1. AgLaOSe (space group P4/nmm, No. 129): r²SCAN+D4 theoretical band gap Eg 1.70 eV
2. ZrTiPd (space group P4/mmm): DFT (r2SCAN) lattice constant a 3.188 angstrom, c-axis lattice parameter 10.64 angstrom, mass per unit volume 7.537 g/cm3, ⟨dNN⟩ 2.825 angstrom, mean bond length at the Zr site for 14-fold coordination 3.098 angstrom
3. O2SrZn (space group Cmcm, No. 63): DFT-PBEsol atomic volume 13.6 Å³ per atom [expt.: O2SrZn (Pnma): volume = 13.90 Å³/atom (diffraction)]
4. BaGeRhSr(11-20) (space group R3m, No. 160), 6.5 Å film: DFT (r2SCAN) ⟨dNN⟩ 2.767 angstrom, z_max − z_min of the slab's atomic positions 5.044 angstrom, minimum interatomic distance 2.362 angstrom
5. stannite Ag2CdGeSe4, Zn(Ag) center, 1 in 8: DFT-PBEsol substitution energy E_sub -0.50 eV
6. Ca2N5W2(0 0 1) (space group C2/m, No. 12), 22.8 Å film: DFT (r2SCAN) ⟨dNN⟩ 1.976 angstrom, z_max − z_min of the slab's atomic positions 21.73 angstrom, minimum interatomic distance 1.763 angstrom
7. Nb4AsP3 (space group Cm), Te substituting for As (site 1 of 2), 1 in 4: DFT-PBEsol (remark: doubtful: the average over energy may be far from the value at the Fermi level itself, and can even change the other way) density of states N(E) averaged over approximately EF ± 0.4 eV 0.286 states/eV per atom
8. AlMoNi6 (space group P4/mmm, No. 123), Mo(Al)[0] center, 32-atom cell: hybrid DFT (HSE06) density of states N(E) averaged over approximately EF ± 0.4 eV 0.732 states/eV per atom
9. BMnSi(0 1 0) (space group P21/m, No. 11), 7.1 Å film: DFT (r2SCAN) (remark: doubtful) density of states N(E) averaged over approximately EF ± 0.2 eV 0.292 states/eV per atom, spin polarization near EF 22.89 %, maximum local spin moment 2.811 Bohr magnetons
10. CdSSe5Zn5 (space group P3m1, No. 156), Ga(Zn) center (site 1 of 5), 1 in 15: hybrid DFT (HSE06) theoretical maximum bandgap in the neighbourhood of the Fermi energy 1.551 eV, theoretical E_LUMO − E_HOMO 0.000 eV
11. K2O3Pb2 (space group I213, No. 199), Bi(Pb) center, 1 in 8: DFT (r2SCAN) (remark: doubtful) net spin magnetic moment per cell 0.481 Bohr magnetons, maximum local spin moment 0.030 Bohr magnetons
12. Ir4La2Sb3Sc (space group C222, No. 21), Ag(Ir) center (site 1 of 3), 1 in 12: optB88-vdW (remark: doubtful: it includes the strain energy of another functional's geometry) substitution energy E_sub 0.33 eV
13. Sn4SSe7, Bi substituting for Se (site 7 of 7) in a sheet, 1 in 21: hybrid DFT (HSE06) (remark: doubtful) electron work function 5.57 eV
14. CaZnSbH (space group R3m), (11-20) surface, 4.3 Å film: DFT (r2SCAN) surface energy per unit area 0.49 J/m^2
15. Cr4GeSe8 (space group F-43m, No. 216), Se(Cr)[0] center, 26-atom cell, from the pure elements: DFT (r2SCAN) formation enthalpy 2.88 eV
16. Mn3NbTi2 (space group P4/mmm, No. 123): PBEsol+DMFT largest persistent d-electron local moment in the paramagnet 1.170 Bohr magnetons, largest instantaneous d-shell moment m_inst 2.321 Bohr magnetons
17. C2Ga2MoTa3(11-20) (space group P3m1, No. 156), 7.7 Å film: hybrid DFT (HSE06) theoretical band gap Eg 0.00 eV
18. Pd2Y3 (space group R-3, No. 148), Zr(Y) center (10-fold site), 1 in 18: hybrid DFT (HSE06) substitution energy E_sub 0.76 eV
19. InGa7P2As6 (space group Cmm2): DSH theoretical maximum bandgap in the neighbourhood of the Fermi energy 1.611 eV, theoretical E_LUMO − E_HOMO 1.611 eV
20. ordered WSe1.5Te0.5 (space group P-6m2, No. 187), v(W)[0] center (site 1 of 3), 36-atom cell, from the pure elements: SevenNet-0 (machine-learned potential) (remark: doubtful: it includes the strain energy of another functional's geometry) formation enthalpy 2.83 eV
21. BiBr6HgRb (space group P312, No. 149): MACE-MPA-0+D3(BJ) (machine-learned potential) atomic volume 37.9 Å³ per atom
22. Ni3Sb (space group Pm-3n, No. 223), Bi(Sb) center, 1 in 8: DFT (r2SCAN) density of states N(E) averaged over approximately EF ± 0.4 eV 1.097 states/eV per atom
23. MoNbO4 (space group I-4m2, No. 119), v(Nb)[0] center, 30-atom cell: WC density of states N(E) averaged over approximately EF ± 0.4 eV 0.398 states/eV per atom
24. perovskite IrO3Sr(1 0 0) (space group Pnma, No. 62), 11.2 Å film: DFT (r2SCAN) (remark: doubtful: the cells may differ in a second way, such as a distortion that only some of them made, so their differences needn't come from the stated change) electron work function 5.13 eV [expt.: IrO3Sr (orthorhombic perovskite, Pnma): work function = 5.3 eV (film, XPS secondary electron cut-off)]
25. β-InSe (space group P63/mmc), Nb substituting for Se, 1 in 16: hybrid DFT (HSE06) theoretical E_LUMO − E_HOMO 0.187 eV, net spin magnetic moment per cell 1 Bohr magnetons, maximum local spin moment 0.716 Bohr magnetons
26. KP3Zn4(11-20) (space group R-3m, No. 166), 10.0 Å film: sX-LDA theoretical direct band gap 1.190 eV
27. MnSb2Sr (space group P4/nmm, No. 129): DFT-PBEsol (remark: not the ground state) density of states N(E) averaged over approximately EF ± 0.4 eV 0.721 states/eV per atom, maximum local spin moment 3.404 Bohr magnetons [expt.: MnSb2Sr (orthorhombic Pnma): ordered moment = 4 μB (single crystal, for Mn, 80 K, single-crystal neutron diffraction)]
28. Au4Mg4Sr3 (space group Immm, No. 71), v(Sr)[0] center (14-fold site), 33-atom cell, from the pure elements: PET-OMat-S (machine-learned potential) formation enthalpy 2.44 eV
29. TaIr (space group P4/mmm), neutral Ta vacancy, 32-atom cell, Ta-rich: hybrid DFT (HSE06) (remark: doubtful: it includes the strain energy of another functional's geometry) formation enthalpy 2.58 eV
30. FNbO3Rb2, (100) thin film, about 10 Å thick: optB88-vdW CBM depth below vacuum 3.52 eV
31. AlPd9Zr2 (space group P4/mmm, No. 123), Al(Zr)[0] center, 24-atom cell: DFT (r2SCAN) density of states N(E) averaged over approximately EF ± 0.4 eV 0.428 states/eV per atom
32. CdZn4S4Se (space group I-4m2), (100) surface, 7.8 Å film: hybrid DFT (HSE06) CBM depth below vacuum 3.49 eV